- ordered Al₀.₇₅Ga₀.₂₅O [P1], uniaxial strain ε = -2.4% along [001]: r2SCAN static k value 6.7
- zinc-blende SiGe [F-43m], +1.2% biaxial strain in the (111) plane: WC strain energy per atom 3.591 meV/atom, average of the two in-plane principal stresses (tension taken as positive) 2.225 GPa
- zinc indium selenide (ZnIn₂Se₄) [Fd3̄m]: HSE06 volume per atom 24.9 Å3/atom; vs lab value: ZnIn2Se4 (I-4): volume 26.60 Å³/atom (diffraction)
- CeHI2 [P63/mmc]: LDA ΔH_f -1.45 eV/atom
- SrAgSeCl [P4/nmm]: MS2 (remark: doubtful: it includes the strain energy of another functional's geometry) ΔH_f -1.48 eV/atom
- HfNb₃C₄ [Pm3̄m]: SCAN+rVV10 ΔH_f -0.78 eV/atom
- Ga₅N₂P₂As [R3m]: MACE-MPA-0 (machine-learned potential) C44 37.86 GPa, VRH Poisson's ratio 0.306, empirically predicted hardness H_V 5.940 GPa, speed of sound (longitudinal, polycrystalline) 5.401 km/s, transverse elastic wave velocity in the polycrystal 2.854 km/s, Debye temperature from elastic constants 364.8 K
- Hf2ZrSSe5 [Cm], -2% biaxial strain in the (001) plane: HSE06+D3 theoretical E_g (direct) 1.940 eV, strain energy per atom 9.587 meV/atom, average of the two in-plane principal stresses (tension taken as positive) -3.062 GPa
- γ′-trinickel aluminide: r2SCAN+rVV10 net magnetization 0.22 μB per atom; vs lab value: saturation moment per atom 0.0575 μB (L12)
- zinc fluoride (ZnF₂) [R3̄m]: HSE06+D3(BJ) (remark: doubtful: it includes the strain energy of another functional's geometry) ΔH_f -2.37 eV/atom; vs lab value: ZnF2 (P42/mnm): formation enthalpy -764.4 kJ/mol (298 K, fluorine bomb calorimetry)
- Lu₂Ni₂Al [Immm]: HSE06 volume per atom 17.8 Å3/atom
- CaSb [P63/mmc]: r2SCAN ΔH_f -1.08 eV/atom
- ZnIn₂TiO₆ [R3], uniaxial strain ε = -4.5% along [0001]: PBEsol strain energy per atom 11.21 meV/atom, uniaxial normal stress (compression negative) -6.964 GPa
- boron monosulfide (BS) [P3̄m1]: r2SCAN+D3(BJ) volume per atom 13.8 Å3/atom
- CdSnSe2 [P4/mmm]: HSE06 (remark: without LO-TO splitting) highest-frequency Γ mode without LO–TO splitting 118 cm-1
- Y₆WO₁₂ [R3̄], uniaxial strain ε = +1.2% along [0001]: HSE06 (remark: without LO-TO splitting) highest-frequency Γ mode without LO–TO splitting 809 cm-1
- Fe₃GaSi₂ [P6/mmm], under biaxial strain of +1.6% in the (0001) plane: r2SCAN N(E) within ~0.4 eV of E_F 0.365 states/eV per atom, frequency of the highest optical mode at Γ in the computed cell 448.5 cm-1, max. atomic spin moment m_s 2.091 Bohr magnetons, strain energy per atom 7.030 meV/atom, average of the two in-plane principal stresses (tension taken as positive) 5.106 GPa
- CsScSTe [R3m]: PBEsol C13 24.27 GPa, C33 86.34 GPa, C44 25.58 GPa, VRH Poisson's ratio 0.251, speed of sound (longitudinal, polycrystalline) 3.900 km/s, transverse elastic wave velocity in the polycrystal 2.249 km/s
- Mg2CdZnS4 [P3m1]: HSE06 theoretical energy gap 3.11 eV
- CsNa₂Sc₃Se₆ [Cm]: PBEsol Hill-averaged shear modulus G_H 20.43 GPa, Hill-averaged Young's modulus 52.85 GPa, VRH Poisson's ratio 0.293, speed of sound (longitudinal, polycrystalline) 4.020 km/s, transverse elastic wave velocity in the polycrystal 2.174 km/s
- Ba₃Mg₄O₇ [Immm]: MACE-MPA-0 (machine-learned potential) (remark: doubtful: it relaxed to a cell whose proportions differ from the given one's by over 8%) min. optical phonon freq. at Γ (imag. as negative) -312.3 cm-1
- rutile vanadium dioxide, at a pressure of 5 GPa: r2SCAN (remark: without LO-TO splitting) highest-frequency Γ mode without LO–TO splitting 676 cm-1; vs lab value: VO2 (low-temperature phase, P21/c) at ambient pressure: highest zone-centre phonon 710 cm⁻¹ (infrared-active, E perpendicular to a_m, infrared spectroscopy)
- KNaZn₂P₂ [P4mm], lattice fixed to that of RbNaZn₂P₂: PET-OMat-S (machine-learned potential) (remark: without LO-TO splitting) highest-frequency Γ mode without LO–TO splitting 279 cm-1
- ReRhCoSi [F4̄3m], lattice fixed to that of MnRhCoSi: PBEsol (remark: without LO-TO splitting) highest-frequency Γ mode without LO–TO splitting 277 cm-1
- SrRh₂As₂ [P3₂21]: PET-MAD-S 1.6 (machine-learned potential) Hill-averaged shear modulus G_H 32.17 GPa, Hill-averaged Young's modulus 87.12 GPa, C11 134.1 GPa, C12 89.08 GPa, C13 72.00 GPa, C33 160.5 GPa
- 2H-BaNiO3 [P63/mmc], -0.75% biaxial strain in the (10-10) plane: r2SCAN+rVV10 theoretical energy gap 1.63 eV
- Zr₄SnPN₂ [P6̄m2]: HSE06 min. optical phonon freq. at Γ (imag. as negative) 80.68 cm-1
- MgSc2HfN4 [P2/m], +2% uniaxial strain along [100]: HSE06 theoretical E_g (direct) 0.693 eV
- Ge3Si7 [Imm2], +1% uniaxial strain along [010], other dimensions held: HSE06 average nearest-neighbour interatomic distance 2.382 Å, minimum first-shell coordination distance d_min of Ge 2.399 Å, longest Ge–neighbour distance in the first coordination sphere 2.438 Å
- TiBr2 [R3m], on the lattice of TiCl2: LC-ωPBE theoretical E_g (direct) 5.546 eV
- FeNi₂CuN [P4/mmm]: r2SCAN+rVV10 N(E) within ~0.4 eV of E_F 0.779 states/eV per atom, electron spin polarization in an energy window around E_F -47.92 %, max. atomic spin moment m_s 2.700 Bohr magnetons
- InBAl6N8 [P3m1]: PBEsol transverse elastic wave velocity in the polycrystal 3.951 km/s, Debye temperature from elastic constants 604.8 K